DFT results

formula; space group; system; functional; remark; result; experiment
SnMnBO₄; Pnma; -; PBE+U; -; "a-axis lattice constant 7.517 Å; b 5.880 Å; unit-cell edge length c 8.350 Å"; -
ScBa2NbO6; P4/mmm; +4.5% biaxial strain in the (001) plane; GGA-PBE; doubtful; electron effective mass 0.50 m_e; -
NaCl-type silver monoiodide; -; +0.8% biaxial strain parallel to (001); PBE+D3; -; calculated Eg (direct) 2.521 eV; unstrained AgI (wurtzite, P63mc): band gap = 2.8 eV (300 K)
Ag₂In₂SeTe₃; Pm; Pm ordered phase, 58% dissimilar pairs; PET-MAD-S 1.6 (machine-learned potential); -; volume per atom 32.5 A^3/atom; -
ordered Sn₀.₅Ge₀.₅O₂; Cmmm; +1.5% shear deformation between [100] and [001]; MACE-MPA-0 (machine-learned potential); without LO-TO splitting; maximum zone-center phonon frequency (no LO-TO splitting) 733 cm⁻¹; -
MnFeNi; Cm; -; GGA-PBE; -; "electronic density of states near the Fermi level (within about 0.4 eV) 1.348 states/eV per atom; maximum local spin moment 1.920 μ_B"; -
SrPbTi₂O₆; P4/mmm; at 6 GPa; LAK; -; volume per atom 12.0 A^3/atom; -
rhombohedral elemental antimony; -; -; PET-OMat-S (machine-learned potential); -; total energy with respect to the Pm3̄m structure -56.71 meV per atom; -
ordered Ge₀.₅Si₀.₅O₂; Cc; -; HSE; -; calculated Eg (direct) 6.110 eV; -
beta-germanium(II) telluride; -; -; LDA; -; bulk elastic modulus 60 GPa; GeTe (R3m): bulk modulus = 36.7 GPa (resonant ultrasound spectroscopy at room temperature)
MoP; P-6m2; -3% uniaxial strain along [11-20]; GGA-PBE; -; wavenumber of the lowest-lying optical phonon at the Brillouin zone centre (negative if imaginary) 396.4 cm⁻¹; -
Zn₂PbBi; Pm; -; GGA-PBE; -; formation energy per atom 0.10 eV atom⁻¹; -